{"formula": "hematophanite (Pb4Fe3O8Cl)", "case": "at 12 GPa", "xc": "PBEsol", "volume [Å³ per atom]": 12.7, "expt.": "Pb4Fe3O8Cl (P4mm) at ambient pressure: volume 14.70 Å³/atom (diffraction)"}
{"formula": "Cs2PbHgCl6", "sg": "P4/mmm", "case": "P4/mmm order with 67% unlike pairs", "xc": "PET-OMat-S (machine-learned potential)", "volume [Å³ per atom]": 34.4}